Calculated properties

[r²SCAN+rVV10] γ-TiAl (P4/mmm), +2.25% strain along the [110] axis, no transverse cell relaxation: mean density of states in a window of roughly ±0.2 eV centred on EF = 0.822 states/eV per atom, average electron speed at the Fermi level = 3.989 10⁵ m/s, E(ε) − E(0) = 4.677 meV/atom, uniaxial tensile stress (negative in compression) = 4.289 GPa
[PBEsol] Zn6S3SeTe2 (Cm): conduction-band effective mass = 0.13 m_e
[r2SCAN] Cd5ZnSTe5 (Pmm2): onset of the high-absorption region (α ≥ 10/μm) = 2.544 eV, reflectance (589 nm) = 24.91 %, refractive index n (λ = 589 nm) = 2.969, k at 589 nm = 0.254, refractive index n (λ = 193 nm) = 1.786, k at 193 nm = 2.232
[r²SCAN+SOC] Ga4BP5 (R3m): volume = 19 A^3/atom
[HSE06] Ba2PbZr2O7 (I4/mmm), P = 10 GPa: computed smallest valence-to-conduction band gap at the same k-point = 4.947 eV
[rVV10] C18H14N2O2Te2 (P21/c) (remark: without LO-TO splitting): highest optical phonon frequency at Γ = 3118 cm-1
[MACE-MPA-0 (machine-learned potential)] CrGeAl2 (I4/mmm), [100], [001] shear strain component = +3.6%: E(ε) − E(0) = 4.073 meV/atom, shear stress component = 2.553 GPa
[r2SCAN] Ti3Cu2In3 (P-62m): mean density of states in a window of roughly ±0.2 eV centred on EF = 0.595 states/eV per atom, degree of spin polarisation around EF = -61.06 %, maximum site-projected spin moment = 0.277 μB
[PET-OMat-S (machine-learned potential)] NbCo2Al5 (I4/mmm): volume = 14 A^3/atom
[r2SCAN] Ti5Ru3 (P4/mmm): mean density of states in a window of roughly ±0.2 eV centred on EF = 0.678 states/eV per atom
[HSE06] NiTa2O6 (P-421m): maximum site-projected spin moment = 1.729 μB, median optical excitation energy = 9.257 eV; vs experiment: NiTa2O6 (P42/mnm): ordered moment 1.6 μB (for Ni, 1.5 K, neutron powder diffraction)
[HSE06] Sc5AgS8 (F-43m), +1% (111) biaxial strain: computed smallest valence-to-conduction band gap at the same k-point = 2.427 eV, E(ε) − E(0) = 1.458 meV/atom, avg. in-plane stress (+ = tension) = 1.156 GPa
[PBEsol] CaB4O7 (Cmcm): εs = 8
[HSE06] Si5GeSn4 (R3m), +1% (10-10) biaxial strain (remark: doubtful): computed smallest valence-to-conduction band gap at the same k-point = 0.217 eV
[rVV10] C10H10Cl4N2Pt (C2/m): frequency of the lowest Γ-point optical mode (negative values denote imaginary frequencies) = 40.96 cm-1
[r²SCAN+D3(BJ)] TaMo3Se8 (P-6m2), +1.6% (0001) biaxial strain: computed Eg = 0.0 eV
[r²SCAN+rVV10] Ga2SeS (R3m): ΔEf = -0.7 eV per atom
[r2SCAN] In3AlP2Sb2 (P-4m2): conduction-band effective mass = 0.06 m_e
[optB88-vdW] Pd5Ag (C2/m), +2% biaxial strain in the (001) plane: computed Eg = 0.0 eV
[r2SCAN] Cs4F3Br (Pmmm): computed smallest valence-to-conduction band gap at the same k-point = 5.122 eV
[PBEsol] Cr2PtB2 (Immm) (remark: not the ground state; doubtful): volume = 10 A^3/atom
[RPA@r²SCAN] Ti3VFe4 (P4/mmm) (remark: doubtful: it includes the strain energy of another functional's geometry): ΔEf = -0.3 eV per atom
[WC] CdHg3STe3 (Amm2): computed Eg = 0.0 eV
[r2SCAN] Ga5Al2As5Sb2 (R3m), +1.5% [0001] uniaxial strain: unit-cell parameter a = 4.099 Å, length of lattice vector c = 71.57 Å, volumetric mass density = 4.882 g/cm3, mean nearest-neighbour distance = 2.497 Å, minimum distance from Sb to its nearest neighbors = 2.578 Å, maximum first-shell bond length around antimony = 2.674 Å